Computed values

Compound, observed, Functional, Density of states within about 0.4 eV of the Fermi energy [states/eV per atom], Maximum local spin moment [Bohr magnetons], Maximum magnitude of the site-projected orbital moment [Bohr magnetons]
L12 Fe₃Ge, "ordered moment = 2.2 μB (for Fe, by magnetisation measurements)", r2SCAN+SOC, 0.462, 2.711, 0.053